DFT results

| Compound | Space group | System | Method | Remark | Result | experiment |
|---|---|---|---|---|---|---|
| PbGe | F4̄3m | ε_[111] = +1.6%, uniaxial | r2SCAN+rVV10 | - | average volume per atom 32.1 Å³ per atom | - |
| Y₄As₂S₃ | P6̄m2 | - | PET-MAD-S 1.6+D3(BJ) (machine-learned potential) | without LO-TO splitting | highest-frequency Γ mode without LO–TO splitting 388 cm⁻¹ | - |
| HfMoCN | P6̄ | - | DFT-PBEsol | - | E_f -0.73 eV atom⁻¹ | - |
| ReMn₅Pt₂ | P4/mmm | under biaxial strain of +3% in the (001) plane | r2SCAN+rVV10 | - | net spin moment 1.08 μB/atom | - |
| Ba₂ZrSnO₆ | P4/mmm | under biaxial strain of +2.4% in the (001) plane | DFT-PBE | - | calculated minimum direct band gap 2.505 eV | unstrained BaZr0.5Sn0.5O3 (alloy, Pm-3m): band gap 4.2 eV (UV-vis diffuse reflectance at room temperature) |
| CoPd₃GeSi₃ | Pm | - | DFT-PBEsol | - | average volume per atom 14.1 Å³ per atom | - |
| Hf₂Sn₃O₁₀ | R3̄m | - | r2SCAN+rVV10 | doubtful: it includes the strain energy of another functional's geometry | E_f -2.58 eV atom⁻¹ | - |
| MgHgSe₂ | P3m1 | ε_[11̄00] = -0.75%, uniaxial | GW (G₀W₀@PBE) | - | calculated minimum direct band gap 0.805 eV | - |
| Li₂Ga₂SSe₃ | P3m1 | - | PBE+D3(BJ) | - | density of states within about 0.2 eV of the Fermi energy 0.123 states/eV per atom | - |
| Cs₂MnS₂ | Ibam | ε_[001] = +1.5%, uniaxial | DFT-PBE | - | maximum site-projected spin moment 4.082 μ_B | - |
| In₂Ga₂SbBi₃ | Pm | under biaxial strain of -2.4% in the (001) plane | DFT-PBEsol | - | length of lattice vector a 4.636 Å; b 4.674 Å; c 9.823 Å; ρ_calc 8.722 g cm⁻³; mean nearest-neighbour (NN) spacing 2.957 Å; distance from gallium to the closest atom in its first coordination shell 2.889 Å | - |
| MnPS3 | C2/m | +2.4% biaxial strain in the (001) plane | DFT-PBE | - | net spin moment 0.00 μB/atom | - |